DFT results

Q: What does LDA give for ordered W0.5Mo0.5S2 [#8]?
A: The theoretical bandgap is 0.75 eV.
Measurements on W0.5Mo0.5S2 (alloy, P63/mmc) find a band gap of 1.4 eV (photoluminescence at ambient conditions).